Simulation summary

Calculations on silicon monophosphide (SiP) (space group #194) with HSE06+D3(BJ) yield a volume of 14.3 Å³/atom. When SiP (Cmc21) is measured, the volume is 20.64 Å³/atom (293 K, diffraction).

With HISS, we obtain for CuCl₃ (space group #12) a largest spin moment on one atom of 0.827 μB.

Calculations on hexagonal trinickel nitride with r²SCAN yield a lowest optical phonon at the zone centre (negative if imaginary) of 141.7 cm⁻¹.

With PBEsol, we obtain for In₅NP₄ (space group #160) (+1.5% [0001] uniaxial strain) a volume of 23.5 Å³/atom.

Calculations on YScAl₂N₄ (space group #12) with HSE06 yield a calculated smallest direct gap of 2.837 eV.

Calculations on HgZnSeS (space group #9) (+2.4% [010] uniaxial strain) with HSE06 yield a calculated smallest direct gap of 1.145 eV, an energy relative to the unstrained cell of 2.817 meV/atom and a uniaxial stress, positive in tension of 1.553 GPa.

With HSE06, we obtain for MgLaAuZn (space group #44) a calculated band gap of 0.00 eV.

Calculations on Sn₂TiS₃Se₃ (space group #156) with HSE06+D3(BJ) yield a lowest optical phonon at the zone centre (negative if imaginary) of 25.54 cm⁻¹.

With PET-MAD-S 1.6 (machine-learned potential), we obtain for Ta5MoN6 (space group Imm2) (remark: without LO-TO splitting) a top optical phonon of 763 cm-1.

With r²SCAN, we obtain for Sr₆SnO₈ (space group #225) (remark: without LO-TO splitting) a top optical phonon of 505 cm-1.

With r²SCAN, we obtain for ZrReSn₂S₈ (space group #12) an energy of formation of -0.73 eV/atom.

Calculations on C49 TiSi2 (space group Cmcm) (+1.5% uniaxial strain along [001]) with PBEsol (remark: without LO-TO splitting) yield a top optical phonon of 455 cm-1.